Computed values

rVV10 gives monoclinic AlGa$_{2}$InSe$_{3}$Te in Cm (-0.8% isotropic strain within the (100) plane) a volume of 28.3 Å³/atom.

GGA-PBEsol gives tetragonal CuGa$_{3}$Sb$_{2}$Te$_{2}$ in P-4m2 a volume of 27.7 Å³/atom.

r²SCAN gives tetragonal Cu$_{2}$S$_{4}$SnZn in I-42m (+1.5% strain applied along the [100] axis) a volume of 19.9 Å³/atom. Experiment gives unstrained Cu2S4SnZn (I-4) a volume of 20.02 Å³/atom (293 K, diffraction).

SOGGA gives Ba3MgO in Pm-3m (-1% biaxial strain in the (001) plane) a volume of 32.7 Å³/atom.

DFT-LDA predicts that zinc-blende CdS in F-43m (-2% strain applied along the [001] axis) has a volume of 24.3 Å³/atom. When unstrained CdS (F-43m) is measured, the volume is 24.81 Å³/atom (diffraction).

r²SCAN predicts that BaSr5Si2O10 in Fmm2 (-2.4% biaxial strain in the (001) plane) has a volume of 14.4 Å³/atom.

r²SCAN predicts that tetragonal CGa$_{2}$S in I-42d has a volume of 15.8 Å³/atom.

HSE gives KRbLaYTe4 in P2/m (-1.6% biaxial strain in the (001) plane) a volume of 37.8 Å³/atom.